DFT results

crystal  symmetry  case  theory  remark  result  experiment
molybdenum iron boride MoFeB8  C2/m  -  r2SCAN  -  density of states N(E) averaged over approximately EF ± 0.2 eV 0.084 states/eV per atom  -
ordered Al0.25In0.75As  P-43m  -  PET-OMat-S (machine-learned potential)  without LO-TO splitting  highest-frequency Γ mode without LO–TO splitting 311 cm^-1  -
potassium aluminum fluoride KAlF4  Cmmm  -  HSE06@PBE  -  computed direct gap Eg,dir 8.972 eV  -
BiSbTe3  -  2D sheet, strained +1% along both in-plane axes  PBEsol  -  min. optical phonon freq. at Γ (imag. as negative) 41.71 cm^-1  -
TaTiS2Se2  C2/m  ε_biax = -0.75% in the (100) plane  PBE+D3(BJ)  -  atomic volume 19.4 Å^3/atom  -
ordered Ta0.5Nb0.5P  Imm2  ε_biax = +3% in the (001) plane  PET-OMAD-S (machine-learned potential)  -  atomic volume 16.0 Å^3/atom  -
hafnium tungsten ruthenium nitride Hf2WRuN4  Pmmm  -  PET-OMat-S (machine-learned potential)  -  atomic volume 10.9 Å^3/atom  -
CuPVO4  P2_1/c  -  PBE+U  -  maximum site-projected spin moment 2.710 μ_B  -
Ga3PAsSb  Imm2  -  PBEsol  without LO-TO splitting  highest-frequency Γ mode without LO–TO splitting 331 cm^-1  -
ordered AlP0.5Sb0.5  R3m  ε_biax = -1.6% in the (0001) plane  PBEsol  -  computed bandgap energy 0.22 eV  -
matlockite-type BaFCl  P4/nmm  -  AM05  -  stiffness matrix element C33 66.14 GPa; stiffness matrix element C44 18.93 GPa; Poisson's ratio (Voigt–Reuss–Hill average) 0.310; polycrystalline P-wave velocity 4.033 km/s; transverse acoustic velocity vT in polycrystalline form 2.117 km/s; Debye temperature from elastic constants 247.1 K  C33 65.6 GPa (sound velocities), C44 20.4 GPa (sound velocities)
lithium aluminum iodide LiAlI4  I4_1md  -  PBE+D3(BJ)  -  atomic volume 36.4 Å^3/atom  -
ordered Cs0.5K0.5Br  P-3m1  ε_biax = +0.75% in the (0001) plane  r2SCAN  -  atomic volume 42.4 Å^3/atom  -
AgSiF6  P-1  -  LDA  doubtful: it relaxed to a cell whose proportions differ from the given one's by over 8%  atomic volume 10.8 Å^3/atom  -
PbCdSe2  R-3m  +3% biaxial strain in the (0001) plane, other dimensions held  PBEsol  doubtful: the gap is so narrow that the bands may be inverted  conduction-band effective mass 0.18 m_0  -
MgCNi3  Pm-3m  -  PET-OMat-S (machine-learned potential)  -  atomic volume 11.1 Å^3/atom  -
Sm10CrZn3  P63/mmc  -  PBE  -  lattice constant a 9.606 Å; cell length c 9.874 Å  -
Ni2InSn intermetallic  Fm-3m  +2% biaxial strain in (001), no Poisson relaxation  PBE  -  computed bandgap energy 0.00 eV  -
AgIn intermetallic  P3m1  ε_biax = +1.6% in the (0001) plane  r2SCAN  -  atomic volume 21.3 Å^3/atom  -
gold tin antimonide AuSn2Sb2  C222  under uniaxial strain of -1.5% in the [100] direction  r2SCAN  -  atomic volume 26.3 Å^3/atom  -
Al6PAs2Sb3  P3m1  -  LDA  -  conduction-band effective mass 0.36 m_0  -
theta-Ni2Si  -  -  PBEsol  -  atomic volume 10.6 Å^3/atom  volume 10.51 Å³/atom (diffraction)
MoPt intermetallic  P-6m2  -  PBEsol  -  theoretical density 16.12 g/cc; mean NN distance 2.757 Å; lattice constant a 2.779 Å; cell length c 4.483 Å; average nearest-neighbor distance at the 12-coordinate Pt site 2.768 Å  MoPt (phase not stated): density 15.7 g/cm³ (approximate)
hafnium vanadium oxide HfVO4  Pc  -  PBEsol  -  lattice constant a 4.893 Å; length of lattice vector b 4.857 Å; cell length c 5.298 Å; theoretical density 7.790 g/cc; mean NN distance 1.895 Å; angle between the a and c axes of the conventional cell 96.52 °  -